Simulation summary

Within PET-OMat-S (machine-learned potential), Co₄V₂SiGe₃ (space group Amm2, no. 38) is found to have a volume per atom of 13 A^3/atom.

When Li2NbF6 (P-31m) is measured, the volume is 10.95 Å³/atom (diffraction). Li₂NbF₆ (space group P3̄1m, no. 162) was studied in r2SCAN, where its volume per atom equals 11 A^3/atom.

InGaAl3P5 (space group Imm2) was studied in PET-MAD-S 1.6 (machine-learned potential), where its volume per atom equals 21 A^3/atom.

Zn₂CuAg (space group Imma, no. 74) was studied in r2SCAN, where its volume per atom equals 14 A^3/atom.

Within PBEsol, Ti₂VMoC₄ (space group R3m, no. 160) is found to have a volume per atom of 10 A^3/atom.

Hf₃PdNiCuAl₃ (space group P6̄, no. 174) was studied in PBEsol, where its volume per atom equals 16 A^3/atom.

Within PET-MAD-S 1.6 (machine-learned potential), LaPdAuIn (space group R3m) is found to have a volume per atom of 23 A^3/atom.

CsK₃Ag₄F₁₂ (space group P422, no. 89) was studied in PBEsol, where its volume per atom equals 16 A^3/atom.

Within PBEsol, NbP4 (space group C2/c) is found to have a volume per atom of 17 A^3/atom.

Experimentally, Ta2O5 (Pmmm) has a volume of 12.73 Å³/atom (diffraction). B-Ta₂O₅ was studied in CHGNet 0.3.0 (machine-learned potential), where its volume per atom equals 12 A^3/atom.

As measured, CuAsSe (Pbcn) has a volume of 21.29 Å³/atom (diffraction). CuAsSe (space group Pnma, no. 62) was studied in r2SCAN, where its volume per atom equals 21 A^3/atom.

When SrCaGe (Pnma) is measured, the volume is 30.77 Å³/atom (diffraction). Within r2SCAN, SrCaGe (space group P6̄2m, no. 189) is found to have a volume per atom of 31 A^3/atom.

HfTiNi₂GaBi (space group Fdd2, no. 43) was studied in r2SCAN, where its volume per atom equals 17 A^3/atom.

Co₂PdNi₆ (space group C2/m, no. 12) was studied in EAM (force field), where its volume per atom equals 11 A^3/atom.

Within MACE-MPA-0 (machine-learned potential), FeZn (space group P4/mmm) is found to have a volume per atom of 13 A^3/atom.

Within PBEsol, Ca2AgAuPb4 (space group P-4m2) is found to have a volume per atom of 26 A^3/atom.

Fe₃Co₃Ni (space group I4mm, no. 107) was studied in PBEsol, where its volume per atom equals 11 A^3/atom.

Sc₅SeS₅ (space group C2/m, no. 12) was studied in PBEsol, where its volume per atom equals 19 A^3/atom.

Ni₇In₃ (space group C2/m, no. 12) was studied in r²SCAN+rVV10, where its volume per atom equals 13 A^3/atom.

Within PBEsol, pyrite-type SnN₂ is found to have a volume per atom of 11 A^3/atom.

Fe₃Co₂ (space group P4/mmm, no. 123) was studied in MEAM (force field), where its volume per atom equals 12 A^3/atom.

Co₅NiB₂ (space group C2, no. 5) was studied in PBEsol, where its volume per atom equals 9 A^3/atom.

RuPtNi₂Al₂ (space group P4mm, no. 99) was studied in r²SCAN+rVV10, where its volume per atom equals 13 A^3/atom.

Within HSE06, MgHg₂Te₃ (space group Cmc2₁, no. 36) is found to have a volume per atom of 35 A^3/atom.

GaAl₄P₄As (space group Cm, no. 8) was studied in r2SCAN, where its volume per atom equals 21 A^3/atom.

K₂V₂H₃FCl₄ (space group Fmmm, no. 69) was studied in PBEsol, where its volume per atom equals 18 A^3/atom.

Within PET-OMat-S+D3(BJ) (machine-learned potential), CaCu₂SiSe₄ (space group I222, no. 23) is found to have a volume per atom of 21 A^3/atom.

Within PBEsol, Sr₃Al₃Ge₂NbO₁₄ (space group P321, no. 150) is found to have a volume per atom of 13 A^3/atom.

Ge3C (space group R-3m) was studied in MACE-MPA-0 (machine-learned potential), where its volume per atom equals 17 A^3/atom.

Within LDA, CBiO₃ (space group R3̄m, no. 166) is found to have a volume per atom of 13 A^3/atom.

Ti₃PdPt₂Ge₂Si (space group Amm2, no. 38) was studied in r2SCAN, where its volume per atom equals 15 A^3/atom.

Within PET-MAD-S 1.6 (machine-learned potential), CaMg2CdTeSe3 (space group Immm) is found to have a volume per atom of 24 A^3/atom.